Calculated properties

BEEF-vdW gives tetragonal LaCuGa2Al in I-4m2 a D(E) averaged from about 0.2 eV below to about 0.2 eV above E_F of 0.289 states/eV per atom.
optB86b-vdW gives MnGe in P213 a D(E) averaged from about 0.2 eV below to about 0.2 eV above E_F of 0.498 states/eV per atom, a spin polarisation of the electronic states near the Fermi level of -25.02 % and a highest spin moment of any atom of 2.156 μ_B. When it is measured, the ordered moment is 1.83 μB (B20 cubic, for Mn, 10 K, neutron powder diffraction).
LDA predicts that orthorhombic NbTiSi2 in Pmn21 has a D(E) averaged from about 0.2 eV below to about 0.2 eV above E_F of 0.532 states/eV per atom.
PBEsol gives W2Ru5Cu in Amm2 a D(E) averaged from about 0.2 eV below to about 0.2 eV above E_F of 0.793 states/eV per atom, a Hill shear modulus of 154.8 GPa, a Hill-averaged Young's modulus of 399.9 GPa, a ν (Hill average) of 0.292, a v_L (polycrystal) of 6.081 km s⁻¹ and a v_t (polycrystal) of 3.296 km s⁻¹.
HSE06 predicts that Zr4MoAl3 in I4/mmm has a D(E) averaged from about 0.2 eV below to about 0.2 eV above E_F of 0.471 states/eV per atom.
HSE06 predicts that PtCd2 in Cmcm (on the lattice of PtAg2) has a D(E) averaged from about 0.2 eV below to about 0.2 eV above E_F of 0.257 states/eV per atom.
LDA predicts that hexagonal HfTi2 in P6/mmm has a D(E) averaged from about 0.2 eV below to about 0.2 eV above E_F of 0.897 states/eV per atom, a Fermi-surface average of v_F of 2.865 10⁵ m/s, an isotropically averaged Drude plasma energy of 3.684 eV, a basal-plane Drude plasma energy ħω_p of 3.825 eV, a bare c-axis plasma frequency ω_p,c of 3.384 eV and a ρ_0λ averaged over transport directions of 12.40 10⁻¹⁶ Ω m².
OFR2 gives cubic W7Ge in Pm-3 (on the lattice of V7Ge) a D(E) averaged from about 0.2 eV below to about 0.2 eV above E_F of 0.535 states/eV per atom.
BEEF-vdW gives MgCdSe2 in P4/mmm a D(E) averaged from about 0.2 eV below to about 0.2 eV above E_F of 0.170 states/eV per atom and a Fermi-surface average of v_F of 2.860 10⁵ m/s.
HSE06 gives hexagonal Ti2RhPtAl2 in P-6m2 a D(E) averaged from about 0.2 eV below to about 0.2 eV above E_F of 0.372 states/eV per atom.
optPBE-vdW gives monoclinic ZrIr2SSe5 in Cm (at 3 GPa) a D(E) averaged from about 0.2 eV below to about 0.2 eV above E_F of 0.495 states/eV per atom.
MN15-L gives hcp Rh in P63/mmc (at 4 GPa) a D(E) averaged from about 0.2 eV below to about 0.2 eV above E_F of 1.611 states/eV per atom.
N12 gives tetragonal Al5N4As in I-4m2 a D(E) averaged from about 0.2 eV below to about 0.2 eV above E_F of 0.140 states/eV per atom.
r2SCAN predicts that orthorhombic V3Nb3Pt2 in Pmm2 (on the lattice of Ta3Nb3Pt2) has a D(E) averaged from about 0.2 eV below to about 0.2 eV above E_F of 0.864 states/eV per atom, a spin polarisation of the electronic states near the Fermi level of 37.57 % and a highest spin moment of any atom of 1.602 μ_B.
r2SCAN+SOC predicts that tetragonal HfTiRuZn in I4/mmm has a D(E) averaged from about 0.2 eV below to about 0.2 eV above E_F of 0.333 states/eV per atom.
vdW-DF-C09 gives L12 Pt3Ni in Pm-3m a D(E) averaged from about 0.2 eV below to about 0.2 eV above E_F of 1.603 states/eV per atom, a Fermi-surface average of v_F of 2.953 10⁵ m/s and a highest spin moment of any atom of 0.726 μ_B.
r2SCAN gives triclinic PtAl7 in P-1 a D(E) averaged from about 0.2 eV below to about 0.2 eV above E_F of 0.306 states/eV per atom.
WC gives CoPdB2 in Amm2 a D(E) averaged from about 0.2 eV below to about 0.2 eV above E_F of 0.519 states/eV per atom and a Fermi-surface average of v_F of 3.403 10⁵ m/s.
HSE06 gives tetragonal Mg6AlGe in P4/mmm a D(E) averaged from about 0.2 eV below to about 0.2 eV above E_F of 0.352 states/eV per atom.
r2SCAN+rVV10 gives cubic Zr3InC in Pm-3m a D(E) averaged from about 0.2 eV below to about 0.2 eV above E_F of 0.456 states/eV per atom.
rVV10 gives trigonal Sn2TaSe4Te2 in P3m1 a D(E) averaged from about 0.2 eV below to about 0.2 eV above E_F of 0.481 states/eV per atom, a Hill shear modulus of 14.71 GPa, a Hill-averaged Young's modulus of 38.57 GPa, a stiffness matrix element C11 of 80.60 GPa, a stiffness matrix element C12 of 27.08 GPa and a stiffness matrix element C13 of 18.32 GPa.
r2SCAN+rVV10 predicts that trigonal Hf4Al2CB in P-3m1 has a D(E) averaged from about 0.2 eV below to about 0.2 eV above E_F of 0.411 states/eV per atom.
HSE06 predicts that tetragonal WRu3Al2 in P4/mmm (-1% biaxial strain in the (100) plane) has a D(E) averaged from about 0.2 eV below to about 0.2 eV above E_F of 0.284 states/eV per atom and a mean in-plane normal stress in the tension-positive convention of -4.178 GPa.
HSE06 predicts that SrMgGa2Al in I-4m2 has a D(E) averaged from about 0.2 eV below to about 0.2 eV above E_F of 0.223 states/eV per atom.
r2SCAN gives tetragonal LaRhAu2 in I4/mmm a D(E) averaged from about 0.2 eV below to about 0.2 eV above E_F of 0.205 states/eV per atom and a Fermi-surface average of v_F of 6.637 10⁵ m/s.
rev-vdW-DF2 gives monoclinic NbMoSi4 in C2/m a D(E) averaged from about 0.2 eV below to about 0.2 eV above E_F of 0.285 states/eV per atom.
PBEsol predicts that tetragonal CoCu8 in I4/mmm has a D(E) averaged from about 0.2 eV below to about 0.2 eV above E_F of 0.712 states/eV per atom, a spin polarisation of the electronic states near the Fermi level of -55.00 %, a Hill shear modulus of 61.33 GPa, a Hill-averaged Young's modulus of 164.5 GPa, a stiffness matrix element C11 of 280.7 GPa and a stiffness matrix element C12 of 84.65 GPa.
LDA gives trigonal ZrPt2S2Te4 in P3m1 (+2.25% biaxial strain in the (0001) plane, other dimensions held) a D(E) averaged from about 0.2 eV below to about 0.2 eV above E_F of 0.443 states/eV per atom, a strain energy E_s of 12.72 meV per atom and a mean in-plane normal stress in the tension-positive convention of 3.882 GPa.
HSE06 predicts that rhombohedral PdNi2Sn4 in R-3m (at 4 GPa) has a D(E) averaged from about 0.2 eV below to about 0.2 eV above E_F of 0.259 states/eV per atom.
WC gives orthorhombic Ge2Sn4SiC in Amm2 (-1.6% uniaxial strain along [100]) a D(E) averaged from about 0.2 eV below to about 0.2 eV above E_F of 0.185 states/eV per atom.
SOGGA predicts that tetragonal ZrNiCuSi2 in I-4m2 (+2.4% uniaxial strain along [100], other dimensions held) has a D(E) averaged from about 0.2 eV below to about 0.2 eV above E_F of 0.278 states/eV per atom, a strain energy E_s of 6.168 meV per atom and a σ_uniaxial (tensile > 0) of 6.187 GPa.
WC gives orthorhombic Nb2PtAl3 in Cmmm (-1% biaxial strain in the (001) plane) a D(E) averaged from about 0.2 eV below to about 0.2 eV above E_F of 0.314 states/eV per atom.